First-principles data

formula & space group & measured & functional & average volume per atom [Å3/atom] \\
\hline
ordered ReS₀.₅Se₁.₅ & P-3m1 & - & r²SCAN+rVV10 & 19 \\
Sc2Al3Ge & R-3m & - & r²SCAN+SOC & 18 \\
GaCoOsHf & F-43m & - & mBEEF & 14 \\
ordered Mg₀.₅Zn₀.₅Y & Fm-3m & - & optB86b-vdW & 24 \\
MgCu2SiS4 & I-42m & MgCu2SiS4 (Pmn21): volume = 18.83 Å³/atom (293 K, diffraction) & r²SCAN+D3(BJ) & 18 \\
VP₂ & C2/m & - & HSE06 & 13 \\
AlNiPtCo₂Si & I2₁2₁2₁ & - & SG4 & 13 \\
CuLaO₃ & Ama2 & CuLaO3 (P4/mmm): volume = 11.59 Å³/atom (diffraction) & LDA & 13 \\
Al3GaP2Sb2 & Pm & - & PBEsol & 24 \\
Mg2ZrPt4Ge & P4/mmm & - & SevenNet-0 (machine-learned potential) & 17 \\
GaZn₃ & I4/mmm & - & PET-OMAD-S (machine-learned potential) & 15 \\
Na₃PTe₄ & I-43m & - & PBEsol & 29 \\
HgS & C2 & HgS (F-43m): volume = 25.05 Å³/atom (diffraction) & LDA & 22 \\
Hg₅Mg₂STe₆ & R3m & - & PET-OMat-S (machine-learned potential) & 35 \\
ZrTi₂N₃ & I4/mmm & - & PBEsol & 10 \\
HgPb₄STe₄ & R3m & - & LDA & 38 \\